Formula	Symmetry	Case	Method	Computed band-gap energy [eV]	expt.
Y$_{2}$Ti$_{2}$O$_{5}$S$_{2}$ (YTOS)	I4/mmm	(101)-oriented surface, 3.7 Å thick layer	HSE	2.68	bulk Y2Ti2O5S2 (Ruddlesden-Popper type layered perovskite, tetragonal, I4/mmm): band gap 1.9 eV (powder, UV-vis diffuse reflectance spectroscopy)
Ta12Cr	R-3m	(10-11) surface, 4.6 Å film	HSE12	0.00	-
Pd8Ga2Ge	Immm	(001) surface, 11.4 Å film	HSEsol	0.00	-
InAl$_{5}$As$_{6}$	C2	(100)-oriented surface, 6.1 Å thick layer	r²SCAN	0.80	-
CsRbO	R3m	(11-20) surface, 6.2 Å film	HSE	1.53	-
BiInSe3	Pnma	(010) surface, 4.1 Å film	BLYP	1.52	BiInSe3 (alloy, R-3m): band gap 0.85 eV (film, optical)
Au3Sb2	Pbam	-	GGA-PBEsol	0.00	-
InCu$_{3}$O$_{2}$	Cmce	(110)-oriented surface, 6.9 Å thick layer	r²SCAN	0.56	-
CoPt$_{2}$Ni	I4/mmm	-	HSE	0.00	-
V$_{2}$Ir$_{3}$Zn	P4/mmm	-	HSE	0.00	-
MgCu$_{2}$SiSe$_{3}$Te	Cm	-	PBEsol+D3(BJ)	0.68	-
ordered Mg$_{0.5}$Cd$_{0.5}$S	Pmc2$_{1}$	-	HISS+SOC	3.73	-